HfSiSe [P4/nmm]
functional: DFT-r2SCAN
lowest optical phonon at the zone centre (negative if imaginary): 93.18 cm⁻¹

Zr5Ni4Al [P4/m], uniaxial ε_[110] = +1.6%, ε⊥ = 0
functional: DFT-PBEsol
density of states within about 0.2 eV of the Fermi level: 0.709 states/eV per atom
energy relative to the unstrained cell: 2.422 meV/atom
uniaxial stress, positive in tension: 3.275 GPa

BiTaS4 [P2/m]
functional: r2SCAN+D3(BJ)
bulk modulus: 36 GPa

MnPt2Sb [I4/mmm], using the MnRh2Sb cell parameters
functional: DFT-HSE06
density of states within about 0.2 eV of the Fermi level: 0.315 states/eV per atom
spin polarisation near the Fermi level: 7.36 %
largest spin moment on one atom: 4.315 μB

C36H22Br3N10 [P-1]
functional: rVV10
remark: doubtful; without LO-TO splitting
top optical phonon: 3125 cm-1

CaBNO5 [P3121]
functional: DFT-PBEsol
energy of formation: -1.70 eV/atom

ordered Hf0.25Zr0.75Zn2 [P3m1]
functional: DFT-PBEsol
volume: 16.0 Å³/atom

ZrNb5Ir2 [P-4m2]
functional: DFT-r2SCAN
energy of formation: -0.50 eV/atom

NpSi [P21/m], (100)-plane biaxial strain: +3%
functional: DFT-HSE06
net moment: 0.00 μB/atom

GaPO4 (gallium phosphate) [C2/m], using the GaVO4 cell parameters
functional: DFT-PBEsol
calculated smallest direct gap: 1.489 eV
expt.: unstrained GaPO4 (P3121): band gap = 7.1 eV

SrTeWO6 [P3]
functional: DFT-PBEsol
static permittivity: 30.3

chalcopyrite cadmium germanium phosphide, (001)-plane biaxial strain: +4.5%
functional: DFT-PBEsol
energy relative to the unstrained cell: 24.08 meV/atom
mean in-plane stress, positive in tension: 3.693 GPa

BSc3N4 [Imm2]
functional: DFT-r2SCAN
hole mass (harmonic mean over directions): 0.763 m_e

Ta3HgN [Cmcm]
functional: MACE-MPA-0 (machine-learned potential)
remark: without LO-TO splitting
top optical phonon: 490 cm-1

ZrRuCo4 [F-43m], (001)-plane biaxial strain: -1%
functional: DFT-PBEsol
volume: 12.3 Å³/atom

Zr4FeAl2O [P-3m1]
functional: DFT-r2SCAN
volume: 17.3 Å³/atom

PbSi2C2 [R3m]
functional: rev-vdW-DF2
volume: 15.3 Å³/atom

URe2 [P63/mmc], +3% uniaxial strain along [0001]
functional: PBEsol+SOC
density of states within about 0.4 eV of the Fermi level: 1.812 states/eV per atom

NbCrIr6 [P4/mmm]
functional: PBEsol+DMFT
calculated band gap: 0.00 eV

CuAlSiTe4 [I-4]
functional: DFT-PBEsol
bulk modulus: 36 GPa

HfTi2Cr2N5 [R3m], -3.6% biaxial strain in the (10-10) plane
functional: TASK
net moment: 0.49 μB/atom

In2AlSbAs2 [P-3m1]
functional: PET-OMAD-S (machine-learned potential)
energy of formation: -0.08 eV/atom

PtMo2Te3Se3 [R3]
functional: r2SCAN+rVV10
energy of formation: -0.18 eV/atom

SrY2Cl8 [P4/mmm]
functional: DFT-PBEsol
remark: without LO-TO splitting
top optical phonon: 267 cm-1

MnRhCoGe [F-43m]
functional: PET-OMat-S (machine-learned potential)
shear modulus (Hill average): 65.52 GPa
Young's modulus (Hill average): 175.3 GPa
elastic constant C11: 231.6 GPa
elastic constant C12: 155.1 GPa
elastic constant C44: 93.93 GPa
Poisson's ratio (Hill average): 0.338

Ge8SiC7 [P3m1], (0001)-plane biaxial strain: +0.8%
functional: r2SCAN+rVV10
lattice constant a: 2.946 Å
lattice constant c: 29.46 Å
density: 5.199 g/cm³
mean distance to the nearest neighbour: 1.893 Å
shortest distance from C to its first shell of neighbours: 1.572 Å
longest distance from C to its first shell of neighbours: 1.976 Å

Ir3Co4Ag [Cm]
functional: DFT-PBEsol
volume: 12.7 Å³/atom

HfZrMoTiO8 [P222], uniaxial strain ε = +0.8% along [010]
functional: mTASK
largest spin moment on one atom: 1.774 μB

ordered Hf0.25Zr0.5Ti0.25O2 [C222], (010)-plane biaxial strain: +1.5%
functional: evGW@r2SCAN
calculated smallest direct gap: 5.679 eV

In5GaP4Sb2 [Pm]
functional: DFT-PBEsol
volume: 27.3 Å³/atom

cubic potassium hexachlorostannate
functional: DFT-r2SCAN
lattice constant a: 9.998 Å
density: 2.723 g/cm³
mean distance to the nearest neighbour: 2.684 Å
expt.: a = 9.99 Å (K2PtCl6 type (J1_1)), density = 2.71 g/cm³ (cubic)

FeSi5 [I4/mcm], (001)-plane biaxial strain: -3%, cell clamped out of plane
functional: r2SCAN+rVV10
density of states within about 0.4 eV of the Fermi level: 0.428 states/eV per atom
energy relative to the unstrained cell: 28.38 meV/atom
mean in-plane stress, positive in tension: -12.79 GPa